tetragonal CuPt2Mn (space group P4/mmm) | r²SCAN | ρ_calc 15.02 g/cc | energy above the lowest-energy combination of other phases 22 meV per atom | cohesive energy 5.09 eV/atom | total DOS at the Fermi energy 0.37 per eV per atom
cubic Rh3Ta4B3 (space group Pm-3m) | r²SCAN | magnetic moment per atom 0.00 μ_B/atom
tetragonal Fe3Pb4O8Cl (space group P4/mmm) | r2SCAN+U | ρ_calc 8.14 g/cc | energy above the lowest-energy combination of other phases 19 meV per atom [measured: density 7.7 g/cm³ (hematophanite)]
tetragonal CuNa2PS4 (space group I-42m) | r2SCAN+rVV10 | magnetic moment per atom 0.00 μ_B/atom
trigonal FeCdLiF6 (space group P-31c) | r2SCAN+U | site magnetic moment (max.) 4.09 μ_B | μ_0M_s 0.00 T | ferromagnetic stabilization energy relative to the lowest competing magnetic order -1.3 meV per magnetic atom
ilmenite AgSbO3 | r2SCAN+U | volume 13.8 Å^3/atom [measured: AgSbO3 (Fd-3m): volume 13.44 Å³/atom (298 K, diffraction)]
rhombohedral Fe3CuO6 (space group R3) | r²SCAN | volume 9.8 Å^3/atom
Hf2SnS6 (space group P-3m1) | PBE | magnetic moment per atom 0.00 μ_B/atom